Computed values

## Si$_2$HCl$_5$ (space group P2$_1$/c, no. 14), pressure: 1.5 GPa
r2SCAN+D3(BJ) results
volume: 22.9 Å³/atom

## ZrRuAs (space group P-62m, no. 189)
AM05 results
volume: 16.0 Å³/atom

## ordered Hf$_{0.5}$Ti$_{0.5}$O$_2$ (space group Pm, no. 6)
DFT-LDA results
volume: 9.9 Å³/atom

## Nb$_3$VS$_{10}$ (space group Pm, no. 6)
r2SCAN+D3(BJ) results
volume: 22.4 Å³/atom

## SnZnBeGeP4 (space group Aem2)
DFT (r2SCAN) results
volume: 20.0 Å³/atom

## Mg$_2$Cd$_3$AuCu$_2$ (space group C222, no. 21)
SevenNet-l3i5 (machine-learned potential) results
volume: 17.8 Å³/atom

## Nb3W4Mo (space group I4/mmm), I4/mmm order with 42% unlike pairs
DFT (PBEsol) results
volume: 16.2 Å³/atom

## AgTiPt$_6$ (space group P4/mmm, no. 123)
DFT (r2SCAN) results
volume: 15.4 Å³/atom

## Ta$_2$MoCrN$_4$ (space group P-6m2, no. 187)
DFT (PBEsol) results
volume: 9.7 Å³/atom

## Sr$_2$NbN$_3$ (space group C2/c, no. 15), under biaxial strain of -1% in the (001) plane
DFT (r2SCAN) results
volume: 17.5 Å³/atom

## Mg2GeO4 (space group I-42d), +3% biaxial strain in the (001) plane
DFT (r2SCAN) results
volume: 12.4 Å³/atom
lab value: unstrained Mg2GeO4 (Fd-3m): volume = 10.01 Å³/atom (diffraction)

## In3Al2BP6 (space group P3m1), at 4.5 GPa
DFT (PBEsol) results
volume: 20.3 Å³/atom

## Pt7Pd (space group Fm-3m), +1.5% biaxial strain in the (001) plane
DFT (r2SCAN) results
volume: 15.4 Å³/atom

## rock-salt YSe, -0.8% [001] uniaxial strain
SevenNet-l3i5 (machine-learned potential) results
volume: 24.1 Å³/atom
lab value: unstrained YSe (Fm-3m): volume = 23.19 Å³/atom (diffraction)

## W (space group Pm-3n), -2% uniaxial strain along [111]
DFT (r2SCAN) results
volume: 16.1 Å³/atom
lab value: unstrained W (Pm-3n): volume = 16.42 Å³/atom (diffraction)

## ZrAuSb (space group Pnma, no. 62)
DFT (r2SCAN) results
volume: 21.5 Å³/atom

## gurimite (Ba$_3$V$_2$O$_8$)
PET-OMAD-S (machine-learned potential) results
volume: 15.6 Å³/atom
lab value: volume = 15.88 Å³/atom (diffraction)

## Ti$_2$CoN$_2$ (space group I4/mmm, no. 139)
DFT (PBEsol) results
volume: 9.7 Å³/atom

## BiTlF6 (space group Fm-3m), -2.4% uniaxial strain along [001]
PET-OMat-S (machine-learned potential) results
volume: 21.8 Å³/atom

## Cs$_2$K$_2$CdAsP (space group R-3m, no. 166), R-3m atomic arrangement with 0% mixed pairs
hybrid DFT (HSE06) results
volume: 42.8 Å³/atom

## CdHg$_3$Zn$_3$Te$_7$ (space group R3m, no. 160)
DFT (r2SCAN) results
volume: 32.4 Å³/atom

## CdZnSSe (space group P63mc)
DFT (PBEsol) results
volume: 23.4 Å³/atom

## SrCaPd2Al4Si2 (space group C2), -2.4% biaxial strain in the (100) plane
DFT (r2SCAN) results
volume: 18.6 Å³/atom

## Bi$_3$InS$_6$ (space group Cmc2$_1$, no. 36)
DFT (r2SCAN) results
volume: 25.6 Å³/atom

## Ba3HfTiMnO9 (space group P3m1)
DFT (r2SCAN) results
volume: 12.9 Å³/atom

## IrRuO$_3$ (space group Pm-3m, no. 221)
rev-vdW-DF2 results
remark: doubtful
volume: 11.3 Å³/atom

## TiWCSi (space group R3m, no. 160), under biaxial strain of +1.2% in the (0001) plane
DFT (r2SCAN) results
volume: 13.2 Å³/atom

## Mo16AgAu (space group C2/m), +1.6% uniaxial strain along [100]
PET-MAD-S 1.6 (machine-learned potential) results
volume: 16.2 Å³/atom

## ordered Cd$_{0.25}$Hg$_{0.25}$Zn$_{0.5}$S (space group Ama2, no. 40)
hybrid DFT (HSE06) results
volume: 22.7 Å³/atom

## Nb3WMo4 (space group P4/mmm)
MACE-MPA-0 (machine-learned potential) results
volume: 16.6 Å³/atom

## Au5In2Sn2 (space group P-3m1)
DFT (PBEsol) results
volume: 21.4 Å³/atom

## PbGe$_2$SeTe$_2$ (space group Cm, no. 8)
DFT (PBEsol) results
volume: 27.2 Å³/atom